[PET-MAD-S 1.6 (machine-learned potential)] WSiC2 (Pm): volume per atom = 11.6 Å³ per atom
[PET-OMat-S (machine-learned potential)] CdGa9 (Amm2), at 2.5 GPa (remark: doubtful: it relaxed to a cell whose proportions differ from the given one's by over 8%): volume per atom = 18.7 Å³ per atom
[PBE+U] Ag2CoSnO4 (Pc): volume per atom = 15.6 Å³ per atom
[PET-OMAD-S (machine-learned potential)] Pt3Zn3Ga2 (Pmm2): volume per atom = 14.4 Å³ per atom
[GGA-PBEsol] Pd2Ag7Cu3Sn4 (Pm), -1.2% uniaxial strain along [001]: volume per atom = 16.6 Å³ per atom
[SevenNet-l3i5 (machine-learned potential)] 2H-AlP: volume per atom = 20.9 Å³ per atom
[AM05] LiCaP (P-62m): volume per atom = 19.0 Å³ per atom
[r²SCAN] Hg (P6/mmm): volume per atom = 27.4 Å³ per atom [lab value: Hg (P21/c): volume = 45.13 Å³/atom (diffraction)]
[CHGNet 0.3.0 (machine-learned potential)] calcite-type ScBO3 (R-3c): volume per atom = 10.3 Å³ per atom [lab value: volume = 9.93 Å³/atom (diffraction)]
[PET-OMat-S (machine-learned potential)] Pd3Al7 (Im-3m): volume per atom = 16.9 Å³ per atom
[r²SCAN] TaNbSe5 (Cmcm), at 2 GPa: volume per atom = 37.7 Å³ per atom
[GGA-PBEsol] Hf3Nb (Pmm2): volume per atom = 20.5 Å³ per atom
[r²SCAN+D3(BJ)] P2O3 (Fd-3m): volume per atom = 16.5 Å³ per atom [lab value: P2O3 (P21/m): volume = 16.60 Å³/atom (diffraction)]
[CHGNet 0.3.0 (machine-learned potential)] Pb2ZrTiO6 (P4mm), -1% uniaxial strain along [110]: volume per atom = 14.6 Å³ per atom
[PET-OMat-S (machine-learned potential)] A15 Nb3Sb, -1% biaxial strain in the (111) plane: volume per atom = 18.6 Å³ per atom [lab value: unstrained Nb3Sb (Pm-3n): volume = 18.19 Å³/atom (diffraction)]
[PET-OMat-S (machine-learned potential)] Ti2AlGaO6 (R3), +1.5% biaxial strain in the (0001) plane: volume per atom = 10.4 Å³ per atom
[SevenNet-0 (machine-learned potential)] ordered Ga0.75Al0.25P (R3m), -1.2% biaxial strain in the (0001) plane: volume per atom = 20.6 Å³ per atom
[r²SCAN] Ba2PbSnO6 (P4/mmm): volume per atom = 15.0 Å³ per atom
[PET-OMat-S (machine-learned potential)] ordered Zr0.5Ti0.5VSi2 (Pmm2): volume per atom = 15.0 Å³ per atom
[r²SCAN] ordered Sn0.5Ge0.5S (P4/mmm): volume per atom = 22.2 Å³ per atom
[PET-OMat-S (machine-learned potential)] ordered Ge0.4Si0.6 (R-3m): volume per atom = 21.6 Å³ per atom
[r²SCAN] YInN2 (P4/mmm), +1% biaxial strain in the (001) plane: volume per atom = 14.0 Å³ per atom
[MACE-MPA-0+D3(BJ) (machine-learned potential)] InGaAl2Sb4 (P-42m): volume per atom = 30.2 Å³ per atom
[PBE+U] Fe3AsO7 (R3m): volume per atom = 12.6 Å³ per atom
[PET-MAD-S 1.6 (machine-learned potential)] W3Ta (P2/m): volume per atom = 16.4 Å³ per atom
[PET-OMat-S (machine-learned potential)] Li2Ga (P-62m): volume per atom = 16.1 Å³ per atom [lab value: Li2Ga (Cmcm): volume = 15.83 Å³/atom (diffraction)]
[MACE-MPA-0 (machine-learned potential)] Hf3VCN3 (Amm2): volume per atom = 11.2 Å³ per atom
[PBE+D3(BJ)] 1T-PtTe2: volume per atom = 24.0 Å³ per atom [lab value: volume = 24.43 Å³/atom (diffraction)]
[r²SCAN+D3(BJ)] Ga2AlP2N (P3m1): volume per atom = 17.1 Å³ per atom
[SevenNet-0+D3(BJ) (machine-learned potential)] Na3As (Fm-3m), -1.5% uniaxial strain along [110]: volume per atom = 21.4 Å³ per atom [lab value: unstrained Na3As (P63/mmc): volume = 25.17 Å³/atom (diffraction)]
[PBE+U] GdNi4Pb2 (I4/mcm): volume per atom = 17.5 Å³ per atom
[GGA-PBE] KLaCrO4 (I4mm): volume per atom = 13.3 Å³ per atom